Simulation summary

compound & symmetry & functional & volume per atom [Å³/atom] & measured \\
\hline
Sc$_3$PtGa$_5$ & P$\bar{6}$2m, no. 189 & PET-OMat-S (machine-learned potential) & 18 & - \\
ZnInNO & Pca2$_1$, no. 29 & MACE-MPA-0 (machine-learned potential) & 14 & - \\
CaSnS$_2$ & P4/mmm, no. 123 & PBEsol & 23 & - \\
KInTe$_2$ & I$\bar{4}$2d, no. 122 & SevenNet-0 (machine-learned potential) & 42 & KInTe2 (I4/mcm): volume 33.78 Å³/atom (296 K, diffraction) \\
Sc$_2$V$_3$O$_8$ & C2/m, no. 12 & MACE-MPA-0 (machine-learned potential) & 11 & - \\
CaFeIrP2 & I-4m2 & PBEsol & 15 & - \\
SnAs & P6$_3$/mmc, no. 194 & PBEsol & 24 & - \\
SrPbSi & Pnma & r2SCAN & 29 & - \\
La4PdPSe2 & P2/m & PBEsol & 27 & - \\
CsRbCu$_2$F$_6$ & I422, no. 97 & HSE03 & 16 & - \\
Ba$_2$MgSn$_2$ & C2/m, no. 12 & PBEsol & 34 & - \\
Nb$_8$MnReMo$_2$ & C2/m, no. 12 & PBEsol & 16 & - \\
TiNi$_4$ & I4/m, no. 87 & r2SCAN+rVV10 & 11 & - \\
Zr$_{12}$C$_6$AsP$_2$Se$_3$ & P$\bar{6}$2m, no. 189 & r2SCAN & 16 & - \\
CuGeAsSe & R3m & PET-OMat-S (machine-learned potential) & 23 & - \\
FrICl2 & R-3m & SG4 & 37 & - \\
CoGe$_2$ & I4/mcm, no. 140 & PBEsol & 14 & - \\
Ta$_3$GaN & Cmcm, no. 63 & r2SCAN & 14 & - \\
Cd$_3$Hg$_2$SeTe$_4$ & Imm2, no. 44 & HSE06 & 34 & - \\
Mo$_3$WS$_6$ & Pm, no. 6 & SOGGA11 & 16 & - \\
Ba$_2$SiSe$_3$S$_2$ & Cm, no. 8 & PBEsol & 28 & - \\
In6CN2 & P-1 & PET-MAD-S 1.6 (machine-learned potential) & 17 & - \\
Sr$_2$Ga$_3$ & Cmcm, no. 63 & PET-OMAD-S (machine-learned potential) & 27 & - \\
AgPtAu$_2$Al$_4$ & P2$_1$, no. 4 & r2SCAN & 17 & - \\
low quartz (SiO$_2$) & - & HSE06 & 13 & volume 12.55 Å³/atom (diffraction) \\
Co$_5$InAl$_4$ & P4/mmm, no. 123 & r2SCAN & 12 & - \\
Fe$_6$PdPt & P4/mmm, no. 123 & EAM (force field) & 12 & - \\
VPd & Pnma, no. 62 & PBEsol & 14 & - \\
VGa$_2$Al$_8$ & P$\bar{1}$, no. 2 & PBEsol & 16 & - \\
MnFe$_3$Ni & R3m, no. 160 & MEAM (force field) & 12 & - \\
MgZnLa$_2$Sn$_2$ & Immm, no. 71 & r2SCAN & 28 & - \\
Sn3GeS6SeTe & Cm & r2SCAN & 24 & - \\